monoclinic BiSbO4 (C2/c): theory against experiment

Volume
- calculated, PBE: 13.85 Å³/atom
- calculated, SevenNet-0 (machine-learned potential): 14.02 Å³/atom
- calculated, r2SCAN: 14.21 Å³/atom
- lab: 12.86 Å³/atom (293 K, diffraction)